Computed values

compound, space group, case, measured, theory, formation enthalpy [eV/atom]
Ba2Ta3O9, P-3m1, -, -, r²SCAN, -3.22
tetragonal neodymium oxychloride, #129, -, "formation enthalpy = -980 kJ/mol (powder, 298 K)", r²SCAN, -3.39
orthorhombic Al5Ni2La, #71, -, -, r²SCAN, -0.64
hexagonal BaGeSi3O9, #188, -, -, r²SCAN, -2.87
BaZnIn6, P4/mmm, -, -, r²SCAN, -0.32
tetragonal HfBa2S4, #139, -, -, r²SCAN, -2.24
Li8SiO6, P63cm, -, -, r²SCAN, -2.33
CdPo, F-43m, -, -, r²SCAN+rVV10, -0.30
CaV2O(PO4)2, Pnma, -, -, r²SCAN+U, -2.79
huntite-type YGa3(BO3)4, R32, -, -, r²SCAN, -2.59
rhombohedral Co2Fe2Ge, #166, -, -, r²SCAN, -0.13
Gd2S3-type Sc2O3, Pnma, no spin, Sc2O3 (Ia-3): formation enthalpy = -1908 kJ/mol, r²SCAN, -3.69
rhombohedral Cd4NaAs3, #166, -, -, r²SCAN, -0.31
Ti3Pd2, I4/mmm, no spin, -, r²SCAN, -0.47
orthorhombic Si4Se3S, #31, -, -, r²SCAN+rVV10, 0.10
tetragonal Mn2La2RbO7, #139, -, -, r²SCAN, -2.73
In2Mo3O12, Pbcn, -, -, HSE06, -1.89
Cr8O21, P-1, -, "formation enthalpy = -4677.7 kJ/mol, or -1.6718 eV/atom (298 K)", r²SCAN+U, -1.69
rhombohedral WGd6O12, #148, -, WGd6O12 (phase not stated): formation enthalpy = -6410.3 kJ/mol (298 K), r²SCAN, -3.52
Cd4ZnSe5, R3m, -, -, r²SCAN+rVV10, -0.73
CaCdSn, P-62m, -, -, r²SCAN, -0.59
monoclinic VAgOF4, #14, -, -, optB88-vdW, -2.41
Na3GaF6, P21/c, -, -, r²SCAN, -3.02
orthorhombic Ir3Fe5, #65, -, -, r²SCAN, -0.17
rhombohedral RhInF6, #148, -, -, r²SCAN+U, -2.31
Sc2HCl2, C2/m, -, -, r²SCAN, -1.61
GaSe2, P-1, -, -, r²SCAN+D4, -0.49
cubic Ra2Ge, #225, -, -, r²SCAN, -0.45
orthorhombic In2Ca3O6, #55, -, -, r²SCAN, -2.58
monoclinic Al4Fe5Si, #12, -, -, r²SCAN, -0.19
dolomite (calcium magnesium carbonate), -, -, "formation enthalpy = -2.41 eV/atom (298.15 K, Holland-Powell assessment of calorimetry and phase equilibria)", r²SCAN+rVV10, -2.38
orthorhombic yttrium pentaphosphate, -, -, -, r²SCAN, -2.54